Calculated properties

compound	symmetry	system	expt.	theory	calculated VBM–CBM gap [eV]
NiCu₅ (11-20) surface	P-3m1, No. 164	3.8 Å film	-	DFT-HSE06	0.00
Ca2PdAu	Cmmm	-	-	DFT-HSE06	0.00
Nb4Ru5Zn	P4/mmm	(110) surface, 4.4 Å film	-	DFT-PBEsol	0.00
Pd₂Te₃ (11-20) surface	R-3m, No. 166	6.0 Å film	-	DFT-HSE06	0.00
HfTaNb	P3m1	(11-20) surface, 4.7 Å film	-	r2SCAN+SOC	0.00
Ta₅W₃	R32, No. 155	-	-	DFT-HSE06	0.00
ZrCoGe	Pnma	(010) surface, 5.8 Å film	-	DFT-HSE06	0.00
Hf₂Sb (001) surface	I4/mmm, No. 139	18.9 Å film	-	DFT-HSE06	0.00
K2SnBr4	C2/m	-	-	N12	2.42
HfSn₃S₄Se₄	Cm, No. 8	-	-	DFT (LDA)	0.30
ordered Hf₀.₂₅Zr₀.₇₅Sb₀.₅P₀.₅ (11-20) surface	P3m1, No. 156	9.5 Å film	-	DFT-PBEsol	0.00
Ga₂Te₅	Cmc2₁, No. 36	-	Ga2Te5 (I4/m): smallest direct gap = 1.36 eV (film, optical absorption corrected for scattering)	evGW0@r2SCAN	1.40
Pd₆Cu₅Ge (010) surface	Cmmm, No. 65	6.3 Å film	-	DFT-HSE06	0.00
HfTa₂NbC₄	R3m, No. 160	-	-	DFT-HSE06	0.00
AgIn (100) surface	P2₁/m, No. 11	13.0 Å film	-	MS-PBEl	0.00
TaB₂ (100) surface	I4₁/amd, No. 141	4.8 Å film	bulk TaB2 (phase not stated): band gap = 0 eV (metallic, no gap)	r2SCAN+rVV10	0.00